DFT results

compound; symmetry; system; method; remark; result; experiment
LiVO2; P4/mmm; -; GGA-PBEsol; not the ground state; computed band gap 0.0 eV; -
Ge2Si; Pmn21; -4.5% uniaxial strain along [001]; GFN1-xTB (tight binding); -; "energy difference ΔE with respect to the unstrained lattice 10.40 meV/atom; uniaxial tensile stress (negative in compression) -2.929 GPa"; -
LaLuFe2O6; R32; -; r²SCAN; doubtful: it includes the strain energy of another functional's geometry; formation energy from the elements -2.6 eV per atom; -
Sn2Si3; Cm; -; GFN1-xTB (tight binding); -; volume 26 A^3/atom; -
KYTiO4; P4/nmm; -; GGA-PBEsol; -; "density ρ 4.310 g/cm3; ⟨d_NN⟩ 2.050 Å; cell parameter a 3.773 Å; unit-cell parameter c 12.98 Å; ⟨d⟩ from the Y site to its 9 NNs 2.501 Å"; -
VSe2 (vanadium diselenide); Pa-3; -; DFT-LDA; doubtful: it includes the strain energy of another functional's geometry; formation energy from the elements -0.4 eV per atom; -
Cd3Be3SSe5; P3m1; -; HSEsol; -; computed lowest direct band-gap energy E_dir 1.756 eV; -
SrGeS3; R3m; at the lattice parameters of SrSnS3; optB88-vdW; -; computed band gap 0.2 eV; -
W3ReS5Se3; P3m1; -; PBE+D3(BJ); -; "density ρ 8.584 g/cm3; ⟨d_NN⟩ 2.446 Å; cell parameter a 3.215 Å; unit-cell parameter c 24.52 Å; ⟨d⟩ from the W site to its 6 NNs 2.472 Å"; -
AlBAsSb; R3m; ε_biax = +0.75% in the (0001) plane; GGA-PBE; -; volume 22 A^3/atom; -
YScAlN3; P2/c; -; GGA-PBEsol; -; "minimum first-shell distance around Al 2.055 Å; d_max from Al to its first coordination shell 2.275 Å"; -
cotunnite (PbCl2); Pnma; +1.5% biaxial strain in the (010) plane; GGA-PBE; -; volume 29 A^3/atom; unstrained PbCl2 (Pnma): volume 25.91 Å³/atom (diffraction)
InGa4YN6; P3m1; ε_biax = -0.5% in the (0001) plane; GLLB-SC; -; average electron effective mass 0.18 m0; -
YGa2InN4; Pmm2; -; PET-OMat-S+D3(BJ) (machine-learned potential); -; volume 12 A^3/atom; -
TiSn3S4Se4; P3m1; ε_biax = -1.5% in the (0001) plane; PBE+D3(BJ); -; lattice strain perpendicular to the (0001) planes 1.102 %; -
SnZrF6; -; sheet; GGA-PBEsol; -; valence band maximum below the vacuum level 7.0 eV; -